First-principles data

Q: What does evGW0 from r2SCAN give for FeSi2 in Cmce?
A: The evGW0 direct band gap is 1.04 eV.
When it is measured, the smallest direct gap is 0.89 eV (beta-FeSi2, single crystal, 80 K, photoconductivity).